Computed values

orthorhombic Ni₂GeNb (Pmmn, orthorhombic) was studied in r2SCAN, where its computed E_g equals 0.00 eV.

trigonal Li₂BaMgP₂O₈ (P3̄, trigonal) was studied in revPBE+D3(BJ), where its computed E_g equals 5.89 eV.

Within PBEsol, monoclinic PdPt₃S₃Te (Pm, monoclinic) is found to have a cell length a of 6.282 Å, a cell parameter along the b axis of 3.589 Å, a length of lattice vector c of 7.143 Å, a density ρ of 9.439 g/cm3, a nearest-neighbor distance averaged over all atoms of 2.347 Å and an angle between the a and c axes of the conventional cell of 90.50 degrees.

tetragonal Ga₃P₂As (I4̄m2, tetragonal) was studied in rSCAN, where its computed E_g equals 1.73 eV.

hexagonal Mo₅Ni (P6̄m2, hexagonal) was studied in PBEsol, where its density ρ equals 10.12 g/cm3, its nearest-neighbor distance averaged over all atoms equals 2.657 Å, its cell length a equals 2.706 Å, its length of lattice vector c equals 13.93 Å and its average Mo-site bond length (12 nearest neighbors) equals 2.772 Å.

GaBBi2 (P3m1) was studied in PBE, where its density ρ equals 7.693 g/cm3, its nearest-neighbor distance averaged over all atoms equals 2.507 Å, its cell length a equals 4.180 Å, its length of lattice vector c equals 7.111 Å and its average B-site bond length (4 nearest neighbors) equals 2.494 Å.

Within LDA, LiAg2 (P2/m) (+0.5% uniaxial strain along [010]) is found to have a cell length a of 4.668 Å, a cell parameter along the b axis of 2.872 Å, a length of lattice vector c of 6.823 Å, a density ρ of 8.216 g/cm3, a nearest-neighbor distance averaged over all atoms of 2.663 Å and a shortest center-to-vertex distance in the Li coordination polyhedron of 2.637 Å.

trigonal CuAlNF (P3m1, trigonal) was studied in PET-MAD-S 1.6 (machine-learned potential), where its minimum optical phonon frequency ω_min at the Γ point (imaginary modes negative) equals -77.42 1/cm.

Within MACE-MPA-0 (machine-learned potential), trigonal Hf₂ZrVS₈ (P3̄m1, trigonal) (remark: doubtful: it includes the strain energy of another functional's geometry) is found to have a heat of formation of -1.31 eV atom⁻¹.

Within PET-MAD-S 1.6 (machine-learned potential), monoclinic Ta₃WC₄ (C2/c, monoclinic) is found to have a heat of formation of -0.50 eV atom⁻¹.

hexagonal PtSi (P6₃mc, hexagonal) was studied in AM05, where its heat of formation equals -0.35 eV atom⁻¹. Measurements on PtSi (Pnma) find a formation enthalpy of -120 kJ/mol (298.15 K).

hexagonal WPBr (P6̄m2, hexagonal) was studied in r2SCAN, where its N(E) within ~0.2 eV of E_F equals 0.839 states/eV per atom.